DFT results

At the LDA level, MgCd3Zn2Te4S2 (Cm) (remark: doubtful: it includes the strain energy of another functional's geometry) shows an excess enthalpy over a mechanical mixture of Cm MgCd3Zn2S6 and Cm MgCd3Zn2Te6 of 28.39 meV/atom.

At the optB88-vdW level, neutral C on the S site (CS) in rhombohedral C1 S1 Y2 (R-3m) (28-atom simulation cell, with respect to the elemental phases) (remark: doubtful: it includes the strain energy of another functional's geometry) shows a formation energy of 6.3 eV.

At the r²SCAN level, a (11-20)-oriented surface of trigonal Cu1 F6 Li1 Na1 (P312) (5.0 Å slab) shows a VBM depth below vacuum of 8.9 eV.

At the MACE-MPA-0 (machine-learned potential) level, neutral Pd on the Co site (PdCo) in tetragonal C1 Co1 La2 Pd1 (P4/mmm) (30-atom simulation cell, with respect to the elemental phases) shows a formation energy of 0.4 eV.

According to MACE-MPA-0 (machine-learned potential), neutral Co on the Ti site (CoTi) in tetragonal Al2 Co1 Ti1 (P4/mmm) (32-atom simulation cell, with respect to the elemental phases) has a formation energy of 0.6 eV.

At the optB86b-vdW level, a (100)-oriented surface of tetragonal Pd4 Si4 Sr1 (I4/m) (8.3 Å slab) (remark: doubtful: it includes the strain energy of another functional's geometry) shows a surface energy γ of 1.4 J m⁻².

According to MACE-MPA-0 (machine-learned potential), tetragonal Hf1 Ni1 Rh1 Zn1 (I-4m2) has a cell volume per atom of 15 A^3/atom.

According to LDA, Pb at the Sn position (PbSn) in hexagonal S2 Se2 Sn1 W1 (P-6m2) (substituted fraction x = 1/4) has a DOS within ~0.4 eV of EF of 0.338 states/eV per atom.

At the r²SCAN level, neutral Ge on the Nb site (GeNb) (6-fold site) in tetragonal Ge2 Nb3 (P4/mbm) (30-atom host supercell) shows a DOS within ~0.4 eV of EF of 0.481 states/eV per atom.

At the PBEsol level, tetragonal C4 Nb1 Zr4 (I4/m) shows a DOS within ~0.2 eV of EF of 0.464 states/eV per atom, a Hill-averaged shear modulus GH of 134.5 GPa, a VRH Young's modulus of 330.9 GPa, a C11 of 407.4 GPa, a C12 of 86.68 GPa and a C13 of 111.8 GPa.

According to r²SCAN, triclinic Hf1 O12 Sn3 Zn4 (P-1) (remark: doubtful) has a reciprocal of the direction-averaged inverse hole effective mass of 2.762 m0.

According to r²SCAN+D3(BJ)-ATM, a sheet of rhombohedral I2 O1 Th1 (R3m) (number of layers: 2) has a calculated VBM–CBM gap of 2.0 eV.

According to HSE06, monoclinic Cd2 S5 Se1 Te2 Zn6 (Cm) has a cell volume per atom of 24 A^3/atom.

At the r²SCAN+D3(BJ) level, Tc at the Mn position (TcMn) in monoclinic Co1 Mn1 O4 (C2/m) (substituted fraction x = 1/6) shows a cell length a of 10.11 angstrom, a lattice parameter b of 2.837 angstrom, a c-axis lattice parameter of 4.878 angstrom, an average distance from the dopant site to its 6 nearest neighbors of 1.904 angstrom and a lattice volume change on a per-atom basis of -0.136 %.

According to HSE06, epsilon-indium monoselenide has a calculated max. energy gap near EF of 1.161 eV and a calculated HOMO-LUMO energy gap ΔEHL of 1.161 eV. Experiment gives InSe (P-6m2) a band gap of 1.31 eV (4 K, near-band-edge photoluminescence peak).

At the r²SCAN level, Ga at the Al position (GaAl) in tetragonal Al1 N4 Sc1 Y2 (I-4) (substituted fraction x = 1/4) shows a cell length a of 5.005 angstrom, a c-axis lattice parameter of 9.649 angstrom, an average distance from the dopant site to its 4 nearest neighbors of 2.000 angstrom and a lattice volume change on a per-atom basis of 0.562 %.